- SnSiGe2 [Cm], Cm order with 44% unlike pairs: GFN1-xTB (tight binding) volume 25.4 Å³ per atom
- KSbSe<sub>2</sub> [P2/c], under uniaxial strain of +1.5% in the [001] direction: DFT-PBE volume 34.9 Å³ per atom; vs measured: unstrained KSbSe2 (P-1): volume = 30.48 Å³/atom (diffraction)
- ordered Si<sub>0.25</sub>Ge<sub>0.75</sub>S<sub>2</sub> [C2]: DFT-PBE volume 24.7 Å³ per atom
- Ti4CN [I-4m2]: GFN1-xTB (tight binding) volume 12.5 Å³ per atom
- W<sub>2</sub>MoSi<sub>6</sub> [C222], -2.4% (100) biaxial strain: DFT-PBEsol volume 12.8 Å³ per atom
- Al4Hf3C6 [R-3m], +0.75% biaxial strain in the (0001) plane: DFT-PBEsol volume 11.9 Å³ per atom
- Fe<sub>14</sub>CoNi [Cmmm], +2% (001) biaxial strain: EAM (force field) volume 12.0 Å³ per atom
- RuNiBi<sub>2</sub> [P-3m1], -0.8% (0001) biaxial strain: DFT-PBE volume 20.4 Å³ per atom
- Pb<sub>2</sub>ZrRuO<sub>6</sub> [P4/mmm]: DFT-PBEsol volume 13.2 Å³ per atom
- Fe<sub>2</sub>CoPd [P4/mmm], -0.5% (001) biaxial strain: EAM (force field) volume 12.4 Å³ per atom
- B2 YAg: DFT (LDA) volume 22.1 Å³ per atom; vs measured: volume = 23.52 Å³/atom (diffraction)
- B2 ScPt [Pm-3m]: PW91 volume 18.1 Å³ per atom; vs measured: volume = 17.45 Å³/atom (diffraction)
- monoclinic CeCu3GaAl [P2/m]: PET-OMat-S (machine-learned potential) volume 16.3 Å³ per atom
- Co<sub>2</sub>Ag<sub>3</sub>Cu<sub>11</sub> [P3m1]: DFT (LDA) volume 12.0 Å³ per atom
- Hf<sub>2</sub>TaNi<sub>2</sub>Si<sub>3</sub> [Cm], -1.6% (001) biaxial strain: DFT-PBEsol volume 14.1 Å³ per atom
- TiNb<sub>4</sub>C<sub>2</sub>N<sub>3</sub> [R-3m]: PET-MAD-S 1.6 (machine-learned potential) volume 10.8 Å³ per atom